Computed values

PBEsol+DMFT at 600 K, paramagnetic predicts that BaFe₂O₄ (Cmc2₁) has a largest equal-time local moment along one axis in DMFT of 4.67 μ_B, a maximum persistent local magnetic moment along one axis in the paramagnetic state (DMFT) of 4.6 μ_B and an Eg (DMFT, paramagnetic) of 4.0 eV.
PBEsol+DMFT at 600 K, paramagnetic gives Mn₃WO₆ (R3̄) a largest equal-time local moment along one axis in DMFT of 4.85 μ_B, a maximum persistent local magnetic moment along one axis in the paramagnetic state (DMFT) of 4.8 μ_B and an Eg (DMFT, paramagnetic) of 2.9 eV.
PBEsol+DMFT at 600 K, paramagnetic predicts that MnTi₂GeO₆ (R3) has a largest equal-time local moment along one axis in DMFT of 4.86 μ_B and a maximum persistent local magnetic moment along one axis in the paramagnetic state (DMFT) of 4.8 μ_B.
PBEsol+DMFT at 600 K, paramagnetic gives Li4Mn3O8 (R-3m) a largest equal-time local moment along one axis in DMFT of 3.16 μ_B, a maximum persistent local magnetic moment along one axis in the paramagnetic state (DMFT) of 3.0 μ_B and an Eg (DMFT, paramagnetic) of 2.1 eV.
PBEsol+DMFT at 600 K, paramagnetic gives MnSn(BO₃)₂ (R3̄) a largest equal-time local moment along one axis in DMFT of 4.89 μ_B, a maximum persistent local magnetic moment along one axis in the paramagnetic state (DMFT) of 4.9 μ_B and an Eg (DMFT, paramagnetic) of 4.0 eV.
PBEsol+DMFT at 600 K, paramagnetic gives Y2FeSbO7 (Imma) a largest equal-time local moment along one axis in DMFT of 4.73 μ_B, a maximum persistent local magnetic moment along one axis in the paramagnetic state (DMFT) of 4.7 μ_B and an Eg (DMFT, paramagnetic) of 2.5 eV.
PBEsol+DMFT at 600 K, paramagnetic gives CaTi2O4-type MgCr₂O₄ a largest equal-time local moment along one axis in DMFT of 3.04 μ_B, a maximum persistent local magnetic moment along one axis in the paramagnetic state (DMFT) of 2.9 μ_B and an Eg (DMFT, paramagnetic) of 2.3 eV. Experimentally, MgCr2O4 (Fd-3m) has a band gap of 2.98 eV (nanostructure).
PBEsol+DMFT at 600 K, paramagnetic predicts that FeTiO₃ (Cc) has a largest equal-time local moment along one axis in DMFT of 3.86 μ_B and a maximum persistent local magnetic moment along one axis in the paramagnetic state (DMFT) of 3.8 μ_B.
PBEsol+DMFT at 600 K, paramagnetic predicts that FeO (I4/mmm) has a largest equal-time local moment along one axis in DMFT of 3.87 μ_B, a maximum persistent local magnetic moment along one axis in the paramagnetic state (DMFT) of 3.8 μ_B and an Eg (DMFT, paramagnetic) of 2.1 eV.
PBEsol+DMFT at 600 K, paramagnetic gives RbVCl₃ (P6₃/mmc) a largest equal-time local moment along one axis in DMFT of 3.02 μ_B, a maximum persistent local magnetic moment along one axis in the paramagnetic state (DMFT) of 2.9 μ_B and an Eg (DMFT, paramagnetic) of 2.7 eV.
PBEsol+DMFT at 600 K, paramagnetic predicts that β-K2SO4-type Rb₂CoCl₄ has a largest equal-time local moment along one axis in DMFT of 2.88 μ_B, a maximum persistent local magnetic moment along one axis in the paramagnetic state (DMFT) of 2.9 μ_B and an Eg (DMFT, paramagnetic) of 4.0 eV.
PBEsol+DMFT at 600 K, paramagnetic predicts that KMnCl₃ (Pnma) has a largest equal-time local moment along one axis in DMFT of 4.88 μ_B, a maximum persistent local magnetic moment along one axis in the paramagnetic state (DMFT) of 4.9 μ_B and an Eg (DMFT, paramagnetic) of 4.6 eV.
PBEsol+DMFT at 600 K, paramagnetic gives double perovskite Ba₂MnMoO₆ (Fm3̄m) a largest equal-time local moment along one axis in DMFT of 4.81 μ_B, a maximum persistent local magnetic moment along one axis in the paramagnetic state (DMFT) of 4.8 μ_B and an Eg (DMFT, paramagnetic) of 1.9 eV.
PBEsol+DMFT at 600 K, paramagnetic gives brannerite-type CoV₂O₆ a largest equal-time local moment along one axis in DMFT of 2.86 μ_B, a maximum persistent local magnetic moment along one axis in the paramagnetic state (DMFT) of 2.8 μ_B and an Eg (DMFT, paramagnetic) of 2.1 eV.
PBEsol+DMFT at 600 K, paramagnetic gives FeVO4 (Cmcm) a largest equal-time local moment along one axis in DMFT of 4.71 μ_B, a maximum persistent local magnetic moment along one axis in the paramagnetic state (DMFT) of 4.7 μ_B and an Eg (DMFT, paramagnetic) of 2.5 eV. As measured, FeVO4 (phase I, P-1) has a band gap of 2.1 eV.
PBEsol+DMFT at 600 K, paramagnetic gives MnCr2O4 (Fd-3m) a largest equal-time local moment along one axis in DMFT of 4.83 μ_B, a maximum persistent local magnetic moment along one axis in the paramagnetic state (DMFT) of 4.8 μ_B and an Eg (DMFT, paramagnetic) of 2.8 eV. In experiments on it, the band gap is 2.5 eV (single crystal, 10 K, optical conductivity onset from reflectivity).